[BEEF-vdW] monoclinic Y4AsP2Se [P2/m]: density of states within about 0.2 eV of the Fermi level = 0.227 states/eV per atom
[PET-OMAD-S (machine-learned potential)] monoclinic GaAl2Zr6C3 [C2/m], ε_biax = -3% in the (001) plane: volume = 16.0 Å³/atom
[HSE03] BaTeSe2 [P4mm], -2% biaxial strain in the (001) plane: calculated band gap = 0.00 eV
[GW (G₀W₀@PBE)] monoclinic TiZrO4 [C2], ε_biax = -1.5% in the (001) plane: calculated smallest direct gap = 4.502 eV; vs observed: unstrained TiZrO4 (alloy, Pbcn): band gap = 3.65 eV (diffuse reflectance at room temperature)
[PET-OMAD-S (machine-learned potential)] LuNbO4 [I41/amd], at 6 GPa: volume = 13.5 Å³/atom
[PBEsol] orthorhombic CuYBaSe3 [Cmcm], ε_biax = -1% in the (001) plane: volume = 24.4 Å³/atom
[SevenNet-l3i5 (machine-learned potential)] Mg4ZnO5 [R3m]: shear modulus (Hill average) = 44.76 GPa, Young's modulus (Hill average) = 119.2 GPa, elastic constant C11 = 198.6 GPa, elastic constant C12 = 86.86 GPa, elastic constant C13 = 68.82 GPa, elastic constant C33 = 214.0 GPa
[BEEF-vdW] orthorhombic LiO2Cl [Cmcm], at 2 GPa (remark: without LO-TO splitting): top optical phonon = 805 cm-1
[PBEsol] rhombohedral In5As3Sb2 [R3m]: volume = 30.7 Å³/atom
[PET-OMAD-S (machine-learned potential)] tetragonal Cu2NaPSe4 [I-42m]: shear modulus (Hill average) = 17.00 GPa, Young's modulus (Hill average) = 45.89 GPa, elastic constant C11 = 79.48 GPa, elastic constant C12 = 51.71 GPa, elastic constant C13 = 42.08 GPa, elastic constant C33 = 50.88 GPa
[r2SCAN] tetragonal V2HfN [P4/nmm], lattice parameters set to HfTa2N values (remark: doubtful): mean distance from the V site to its first shell of neighbours = 2.721 Å
[PBEsol] tetragonal AgLaOSe [P4/nmm], under uniaxial strain of -2% in the [001] direction: lowest optical phonon at the zone centre (negative if imaginary) = 50.21 cm⁻¹
[PBEsol] SrRh2B2N [I4/mmm]: lowest optical phonon at the zone centre (negative if imaginary) = 127.3 cm⁻¹
[HSE06] Ga2AlB2N5 [Cm]: mean electron mass = 0.39 m_e
[PET-OMat-S (machine-learned potential)] trigonal Co2TaP2 [P-3m1]: bulk modulus = 197 GPa
[TM] tetragonal CuTlSe [P4/nmm]: calculated band gap = 0.00 eV; vs observed: CuTlSe (P4/nmm): band gap = 0.56 eV (polycrystal, doped, Arrhenius fit of Hall carrier density)